First-principles data

InAl2P3 (indium aluminum phosphide) in No. 71; rev-vdW-DF2; atomic volume: 17.9 Å³/atom
MgZn2CdTe4 (magnesium zinc cadmium telluride) in No. 6; AM05+U; atomic volume: 30.9 Å³/atom
Rh-Cu-Al compound Rh2CuAl in No. 225; PET-OMat-S (machine-learned potential); atomic volume: 13.3 Å³/atom
L12 TiIr3 in No. 221, under biaxial strain of +2% in the (111) plane; vdW-DF3-opt1; atomic volume: 14.7 Å³/atom [lab value: unstrained TiIr3 (Pm-3m): volume = 14.36 Å³/atom (diffraction)]